Calculated properties

r²SCAN+rVV10 run on orthorhombic B2 Co3 Mn1 (space group Fmm2) finished: net magnetization = 1.09 μB per atom
DFT-PBEsol run on hexagonal Cu1 Rb1 Se1 (space group P6_3/mmc) finished: second-order elastic constant C33 = 53.79 GPa, second-order elastic constant C44 = 17.19 GPa, Poisson's ratio ν_H in the Hill approximation = 0.249, polycrystalline longitudinal elastic wave velocity v_l = 3.801 km s⁻¹, speed of sound (shear waves, polycrystal) = 2.197 km s⁻¹, Debye temperature (elastic) = 247.1 K
HISS run on VTi2S3Se3 (space group P3m1) finished: calculated band gap = 0.00 eV
DFT-PBEsol run on tetragonal Mo1 Nb3 W4 (space group P4/mmm) (remark: without LO-TO splitting) finished: highest-frequency Γ mode without LO–TO splitting = 277 cm⁻¹
DFT-PBEsol run on tetragonal Ag2 Mg1 Se4 Si1 (space group I-4) finished: second-order elastic constant C33 = 67.59 GPa, second-order elastic constant C44 = 18.81 GPa, Poisson's ratio ν_H in the Hill approximation = 0.378, polycrystalline longitudinal elastic wave velocity v_l = 3.921 km s⁻¹, speed of sound (shear waves, polycrystal) = 1.737 km s⁻¹, Debye temperature (elastic) = 200.9 K
PET-OMat-S (machine-learned potential) run on monoclinic Ga1 In1 P1 Sb1 (space group Pm) finished: V/N = 28.1 Å³ per atom
PET-OMAD-S (machine-learned potential) run on rhombohedral scandium sesquitelluride (space group R-3) (remark: without LO-TO splitting) finished: highest-frequency Γ mode without LO–TO splitting = 278 cm⁻¹
DFT-r2SCAN run on trigonal As1 Ga3 In1 N3 (space group P3m1), at the lattice parameters of InAl3N3As finished: average DOS within approximately ±0.2 eV of the Fermi level = 0.098 states/eV per atom
DFT-HSE06 run on cubic Ba2 Mn1 O6 Te1 (space group Fm-3m), ε_biax = +0.75% in the (001) plane (remark: not the ground state) finished: V/N = 14.0 Å³ per atom; vs observed: unstrained Ba2 Mn1 O6 Te1 (Fm-3m): volume 13.91 Å³/atom (diffraction)
DFT-PBEsol run on half-Heusler ErPtBi, ε_biax = -2% in the (001) plane finished: density = 13.16 g/cm3, average distance from each atom to its closest neighbor = 2.862 Å, shortest bond length from Er to its first coordination sphere = 2.862 Å, maximum first-shell bond length around erbium = 2.862 Å, strain perpendicular to the (001) plane = 1.880 %
DFT-r2SCAN run on monoclinic La1 Ni1 (space group C2/m) finished: average DOS within approximately ±0.4 eV of the Fermi level = 1.154 states/eV per atom, maximum zone-centre phonon frequency ω_max of the modelled cell = 239.5 cm⁻¹
DFT-HSE06 run on monoclinic Cd1 Se1 Te2 Zn2 (space group P2), -1.2% strain applied along the [010] axis finished: V/N = 25.9 Å³ per atom
DFT-HSE06 run on rhombohedral C3 Mo1 Nb1 Zr2 (space group R3m) finished: calculated band gap = 0.00 eV
rVV10 run on monoclinic Ga4 In2 S1 Se2 Te3 (space group Cm) finished: calculated band gap = 0.63 eV
DFT-r2SCAN run on Zr4SnC2Se (space group P-6m2) finished: average DOS within approximately ±0.2 eV of the Fermi level = 0.349 states/eV per atom
DFT-r2SCAN run on hexagonal Ge1 Ru1 Ti1 (space group P-62m) finished: density = 8.216 g/cm3, average distance from each atom to its closest neighbor = 2.531 Å, lattice parameter a = 6.558 Å, unit-cell parameter c = 3.607 Å, ⟨d_NN⟩ (Ru site, 4-fold coordination) = 2.471 Å
DFT-PBEsol run on tetragonal Pd1 Rh2 V1 (space group P4/mmm) finished: second-order elastic constant C33 = 397.9 GPa, second-order elastic constant C44 = 170.4 GPa, direction-averaged Drude plasma frequency = 4.792 eV, free-carrier plasma energy in the ab plane = 4.898 eV, ω_p ∥ c = 4.573 eV, mean ρ_0 × λ over crystal directions = 8.445 10⁻¹⁶ Ω m²
HSE06+BSE run on Ba3P2O8 (space group R-3m) finished: binding energy E_bind of the lowest momentum-direct exciton = 0.812 eV, refractive index n at 589 nm with electron-hole interaction = 1.861; vs observed: refractive index 1.514 (at 589 nm, least principal value)
DFT-r2SCAN run on monoclinic Br1 C1 I1 N2 Sr2 (space group Cm) finished: V/N = 25.8 Å³ per atom
MS0 run on tetragonal Hf2 N3 Y1 (space group I4/mmm) finished: V/N = 12.3 Å³ per atom
AM05+U run on orthorhombic Be1 Cd1 S1 Se1 (space group Pmc2_1) finished: ε_∞ (isotropic average) = 6.297, static refractive index n(0) averaged over directions = 2.509
PET-MAD-S 1.6 (machine-learned potential) run on trigonal Al5 Ga1 N4 P2 (space group P3m1) finished: formation energy = -0.97 eV/atom
r²SCAN+D3(BJ)-ATM run on monoclinic Hf2 S1 Se1 Te4 Zr1 (space group Cm) finished: average DOS within approximately ±0.4 eV of the Fermi level = 0.191 states/eV per atom, formation energy referenced to the Cm phases of Hf2ZrS5Se and Hf2ZrTe5Se = 10.18 meV atom⁻¹
DFT-r2SCAN run on LaCu2BiO2Se2 (space group P4mm) finished: V/N = 17.7 Å³ per atom
MACE-MPA-0 (machine-learned potential) run on cubic Au1 Hf1 Pt1 Zn1 (space group F-43m) (remark: without LO-TO splitting) finished: highest-frequency Γ mode without LO–TO splitting = 126 cm⁻¹
DFT-PBEsol run on cubic Mo1 Re1 V2 (space group F-43m), at the lattice parameters of V2MoCr finished: average DOS within approximately ±0.2 eV of the Fermi level = 0.458 states/eV per atom, average v_F = 6.098 10⁵ m/s
DFT (LDA) run on hexagonal Al1 As1 C2 W4 (space group P-6m2) finished: average DOS within approximately ±0.2 eV of the Fermi level = 0.584 states/eV per atom
DFT-r2SCAN run on monoclinic ordered In0.5Al0.5S (space group C2/m) finished: formation energy = -0.98 eV/atom
evGW@r²SCAN run on monoclinic Ga1 In3 P2 Sb2 (space group C2), ε_biax = +1% in the (100) plane finished: calculated minimum direct band gap = 0.830 eV
MACE-MPA-0+D3(BJ) (machine-learned potential) run on Cs4ZnAs2 (space group R-3m) finished: formation energy = -0.40 eV/atom
GFN1-xTB (tight binding) run on α-Ti (space group P63/mmc), -1.6% uniaxial strain along [1-100] finished: V/N = 18.2 Å³ per atom; vs observed: unstrained Ti (P63/mmc): volume 17.66 Å³/atom (diffraction)
DFT (LDA) run on monoclinic Bi1 In2 La1 Te4 (space group P2/m) finished: V/N = 33.1 Å³ per atom